First-principles data

## hexagonal InBiO2 (P6_3/mmc, #194), (11-20) plane strained biaxially by -3.6%
PBEsol results
computed E_gap: 0.00 eV

## tetragonal CaCu5Si (P4/mmm, #123)
SCAN results
computed E_gap: 0.00 eV

## orthorhombic Cu2ZnHfS2Te2 (Fmm2, #42), at 4 GPa
HISS results
computed E_gap: 1.53 eV

## orthorhombic ordered Zn0.5Hg0.5S (Pmn2_1, #31), (001) plane strained biaxially by +1.5%
M06-2X results
computed E_gap: 3.91 eV

## HgAl2PbBr4 (C2/m), on the lattice of HgTl2PbBr4
HISS+SOC results
remark: doubtful
computed E_gap: 0.37 eV

## trigonal YGa4ScN6 (P3m1, #156)
DD-PBE0 results
computed E_gap: 3.13 eV

## cubic Hf3SnO8 (P-43m, #215)
HSE06 results
computed E_gap: 5.83 eV

## Y2C electride (R-3m), +1.6% biaxial strain in the (0001) plane
HSE06 results
computed E_gap: 0.00 eV
measured: unstrained Y2C (R-3m): band gap = 0 eV (metallic, no gap)

## tetragonal RhIn6 (P4/mmm, #123)
HSE06 results
computed E_gap: 0.00 eV

## I-Cu2WS4 (I-42m)
DD-r2SCANH results
computed E_gap: 2.61 eV
measured: optical gap = 2.1 eV (roughly, at an unstated temperature, by diffuse reflectance, on a powder)

## rhombohedral AuAgCl6 (R-3, #148), (0001) plane strained biaxially by -1.5%
PBEsol results
computed E_gap: 0.32 eV

## cubic nitrogen dioxide (Im-3, #204)
HSE06+D3 results
computed E_gap: 4.61 eV

## tetragonal YNiSiN (P4/nmm, #129), in the LaNiSiN lattice
TPSS results
computed E_gap: 0.00 eV

## orthorhombic Rb4Li2BiSb (Amm2, #38), ε_[001] = +1.5%, uniaxial
mTASK results
computed E_gap: 2.88 eV

## β-V2O5 (P21/m), +2.4% biaxial strain in the (001) plane
HSE06+D3(BJ) results
computed E_gap: 2.96 eV
measured: unstrained V2O5 (Pmmn): band gap = 2.1 eV

## cubic RhBiSe (P2_13, #198), in the RhSbSe lattice
HISS results
computed E_gap: 0.99 eV

## monoclinic arsenic triselenide (C2/m, #12), ε_[100] = +1.5%, uniaxial
HISS results
computed E_gap: 1.33 eV
measured: unstrained As2Se3 (amorphous): optical gap = 1.76 eV (300 K, liquid quenched)

## scheelite zirconium germanate, +1.5% (001) biaxial strain, out-of-plane dimension fixed
TPSS results
computed E_gap: 4.02 eV

## tetragonal ZrMo2N3 (P4/mmm, #123)
PBEsol+DMFT results
computed E_gap: 0.00 eV

## monoclinic PdTeO3 (P2_1/m, #11)
GW (G0W0 from r2SCAN) results
computed E_gap: 1.77 eV

## HfZrTiTe6 (R3)
HSE06+D3(BJ) results
computed E_gap: 0.00 eV

## RuAg (Pmma)
HSEsol results
computed E_gap: 0.00 eV

## rhombohedral CdNiC2O6 (R-3, #148), (0001) plane strained biaxially by -1%
HSE06 results
computed E_gap: 5.10 eV

## monoclinic Mo3S3Se2Te (Cm, #8)
SCAN0 results
computed E_gap: 2.06 eV